ordered Mg0.5Zn0.5O [P3m1], +2% biaxial (0001) strain at constant perpendicular cell length by PBE0@PBE => computed smallest direct gap 3.995 eV; vs experimental value: Mg0.5Zn0.5O (alloy, P63mc): band gap = 4.5 eV (film)
NbWO5 [I4mm] by SevenNet-l3i5 (machine-learned potential) => volume 19.3 Å³/atom